Formula	Symmetry	System	Functional	Remark	Result	experiment
PdF4 (palladium tetrafluoride)	Fdd2	+1.6% (001) biaxial strain	PBEsol	-	lowest optical phonon at the zone centre (negative if imaginary) 40.33 cm⁻¹	-
Ti2LaBaO5	P4/mmm	-	MS1	-	density of states within about 0.2 eV of the Fermi level 0.365 states/eV per atom	-
Ga2InYN4	I-4	-2.4% (001) biaxial strain	HSE06	-	calculated smallest direct gap 2.744 eV	-
Al3Ni5	Cmmm	+1% (010) biaxial strain	r²SCAN	without LO-TO splitting	highest zone-center phonon frequency 398 cm-1	-
Pb2Sn3HgS6	Cm	-	SevenNet-l3i5 (machine-learned potential)	-	shear modulus (Hill average) 14.31 GPa; Young's modulus (Hill average) 36.81 GPa; Poisson's ratio (Hill average) 0.286; longitudinal speed of sound in a polycrystal 2.774 km/s; transverse speed of sound in a polycrystal 1.518 km/s; elastic Debye temperature 170.2 K	-
cubic cesium potassium antimonide	-	-3% (001) biaxial strain	LDA	-	calculated smallest direct gap 0.821 eV	CsK2Sb (cubic, AlCu2Mn type, Fm-3m): band gap = 1.0 eV (p-type)
CuNi2Nb	P4/mmm	-	MGGAC	-	calculated band gap 0.00 eV	-
MgHe2TiF6	Fm-3m	-	r2SCAN+D3(BJ)	doubtful	mean electron effective mass 6.18 m_e	-
Na2RbH3	Immm	-	LDA	-	volume 16.8 Å³/atom	-
SnCo2Rh	P4/mmm	-	optB88-vdW	-	formation energy 0.03 eV/atom	-
GaSe	Cm	-	LDA	-	volume 23.7 Å³/atom	GaSe (P63/mmc): volume = 24.24 Å³/atom (diffraction)
NaK3N4Cl2	Cm	-	HSE06	-	volume 22.5 Å³/atom	-
MgZrIrCo	F-43m	+1.5% biaxial strain in the (110) plane	HSE12	-	lowest optical phonon at the zone centre (negative if imaginary) 180.1 cm⁻¹	-
Zr4Ta4Se3S	I4mm	on the lattice of Ti4Ta4Se3S	rVV10	without LO-TO splitting	highest zone-center phonon frequency 378 cm-1	-
TaBa2ScO6	Amm2	-	PBEsol	-	volume 13.8 Å³/atom	-
Ca2CuNiGe2	P-4m2	-	r²SCAN	-	phonon-limited resistivity at 300 K 29.5 μΩ cm	-
MoNa2O2S2	C2/c	-	r²SCAN	-	volume 21.0 Å³/atom	-
GaAlP2	R3m	-	GFN1-xTB (tight binding)	-	volume 21.9 Å³/atom	-
Ba4N2HCl	R-3m	-	optB86b-vdW	doubtful: it includes the strain energy of another functional's geometry	formation energy -1.13 eV/atom	-
ZnCd2Se2Te	I-4m2	-	r2SCAN+SOC	-	formation energy -0.68 eV/atom	-
CaSrBr2	R-3m	uniaxial strain ∥ [1-100]: +1.5%	r²SCAN	without LO-TO splitting	highest zone-center phonon frequency 151 cm-1	-
CaTlSbBr6	P312	-	r²SCAN	-	density 4.176 g/cm³; mean distance to the nearest neighbour 2.887 Å; lattice constant a 7.383 Å; lattice constant c 7.123 Å; mean distance from Br to its 2 nearest neighbours 2.861 Å	-
ZrOHI	R-3m	-	MACE-MPA-0+D3(BJ) (machine-learned potential)	without LO-TO splitting	highest zone-center phonon frequency 1005 cm-1	-
antiperovskite Sr3SnO	Pm-3m	+1.6% uniaxial strain along [001]	HSE12	-	calculated band gap 0.32 eV	-